Simulation summary

compound	symmetry	case	theory	result	lab value
K4NaAl5Te10	I4/m	-	HSEsol	theoretical E$_{g}$^SOC 2.20 eV; density 4.32 g cm⁻³; ΔE vs. competing phases 2 meV/atom	-
Pb3Pa2O8	I4/mmm	gap: HSE06, wavelength: 589, thickness: 500	HSE06, changed by as much as spin-orbit coupling changes PBE's	theoretical E$_{g}$^SOC 2.73 eV	-
orthorhombic KRa$_{2}$Nb$_{3}$O$_{10}$	Cmcm, no. 63	-	HSE06	theoretical E$_{g}$^SOC 2.78 eV; density 6.16 g cm⁻³; ΔE vs. competing phases 14 meV/atom	-
wolframite-type GaTaO4	P2/c	-	HSEsol	theoretical E$_{g}$^SOC 5.22 eV	band gap = 4.61 eV (powder, diffuse reflectance)
tetragonal KAlTe$_{2}$	I-42d, no. 122	-	HSEsol	theoretical E$_{g}$^SOC 2.84 eV; ΔE vs. competing phases 39 meV/atom	-
monoclinic Tl$_{2}$Hg$_{3}$Se$_{4}$	C2/c, no. 15	gap: HSE06, wavelength: 589, thickness: 500	HSE06, changed by as much as spin-orbit coupling changes PBE's	theoretical E$_{g}$^SOC 1.75 eV	optical gap = 1.57 eV (at an unstated temperature)
CsZnAs	P63/mmc	temperature: 300, carriers: electrons, doping: 19	r²SCAN's bands with HSE06's correction to the gap (with spin-orbit coupling)	theoretical E$_{g}$^SOC 1.04 eV	-